First-principles data

Compound; Symmetry; System; experiment; Method; Remark; Result
cubic KNbO3; -; -; KNbO3 (P4mm): volume 12.98 Å³/atom (diffraction); AM05; -; volume per atom 13 Å3/atom
B2Bi4O9; P21/c; -; -; DFT (LDA); -; "a 11.023 Å; unit-cell parameter b 6.458 Å; c lattice constant 10.962 Å; beta 90.80 deg"
half-Heusler BiGdPd; -; -; -; r2SCAN+rVV10; in its own antiferromagnetic order; magnetic moment 0.0 Bohr magnetons per atom
Eu2O2(SO4); C2/c; -; Debye temperature 360 K (powder, calorimetric, common value for Y, La and Eu compounds, +/-50 K, heat-pulse calorimetry); BLYP; -; "vL 4.80 km/s; shear sound velocity 2.39 km/s; Debye temperature 336 K"
rhombohedral CsGeBr3; R3m; -; a = 7.899, c = 9.998 Å (powder X-ray diffraction); BLYP; it relaxed far from the starting structure; "a 8.170 Å; c lattice constant 12.011 Å"
Fe2BP3O12; P63/m; on the r2SCAN+U structure; -; hybrid DFT (HSE06); -; computed energy gap 4.1 eV
Na2O4W; Fd-3m; -; refractive index 1.679 (powder, at 589 nm, grain immersion); PBE0; of the electrons alone, at long wavelengths; "refraction index 1.62; optical anisotropy Δn 0.000"
C15 Fe2Zr; -; -; formation enthalpy -0.259 eV per atom (give or take 0.021, at 298 K, from a review of thermodynamic studies); HSE06+D3; -; ΔHf -0.1 eV/atom
alpha-CuN3; -; based on the r2SCAN crystal structure; band gap 4.17 eV; r2SCAN0; -; computed direct gap Eg^dir 3.20 eV
Ca4LaO(BO3)3; Cm; -; -; rev-vdW-DF2; -; "c33 154 GPa; c44 31.2 GPa; c66 46.1 GPa"
plattnerite (O2Pb); -; -; volume 13.87 Å³/atom (diffraction); r2SCAN+D4; -; volume per atom 14 Å3/atom
OTl2; R-3m; -; formation enthalpy -41.9 kcal/mol (298 K); rVV10; -; ΔHf -0.7 eV/atom